According to CHGNet 0.3.0 (machine-learned potential), chalcopyrite ZnGeP2 has an incompressibility of 58 GPa. Measurements on it find a bulk modulus of 79 GPa (energy-dispersive x-ray diffraction in a diamond anvil cell).
At the DFT (PBE) level, Na2TaNbO6 (P4/mmm) shows a computed minimum vertical band gap of 2.104 eV.
At the DFT-LDA level, ZnS (P63mc) (started as P63mc) shows a computed band-gap energy of 2.0 eV. Measurements on ZnS (phase not stated) find a band gap of 3.68 eV (300 K).
At the revPBE level, TiTaGe4 (F222) shows an average DOS within approximately ±0.2 eV of the Fermi level of 0.356 states/eV per atom.
According to DFT (PBE), C15 LaNi2 ((001)-plane biaxial strain: -3%) has a volume of 16 Å³/atom. In the lab, unstrained LaNi2 (Fd-3m) shows a volume of 15.86 Å³/atom (diffraction).
According to DFT (PBE), rhombohedral K2TaNbO6 (No. 160) ((0001)-plane biaxial strain: +1.5%) has a computed band-gap energy of 2.4 eV. In experiments on unstrained KTa0.5Nb0.5O3 (alloy), the band gap is 3.6 eV.
According to DFT (PBE), monoclinic PtPdTe2Se2 (No. 6) (at p = 1.5 GPa) has a volume of 22 Å³/atom.
According to DFT (PBEsol), trigonal Y3Sc2GaN6 (No. 156) has an electron effective mass m* of 0.27 m₀.
At the DFT (PBE) level, rhombohedral Li4AgCl5 (No. 166) (ε_[11-20] = -1%, uniaxial) shows a cell length c of 46.18 Å, a ρ of 2.881 g cm⁻³, a mean nearest-neighbour (NN) spacing of 2.595 Å, a shortest Li–neighbor distance in the first coordination shell of 2.569 Å, a longest Li–neighbour distance in the first coordination sphere of 2.606 Å and a mean strain normal to the load axis of 0.273 %.
At the SevenNet-0 (machine-learned potential) level, Al6P5As (P-4m2) shows an incompressibility of 85 GPa.
At the DFT (PBE) level, orthorhombic FePd2Ge2 (No. 51) shows a maximum site-projected spin moment of 2.670 Bohr magnetons.
According to DFT-LDA, a two-dimensional (2D) nanosheet of Bi2Te3 has a computed band-gap energy of 1.0 eV.